LiFeMo2O8 (P-1): theory against experiment

Volume: measured: 13.14 Å³/atom (173 K, diffraction) | calculated: PBE+U 14.05 Å³/atom; r²SCAN+U 13.34 Å³/atom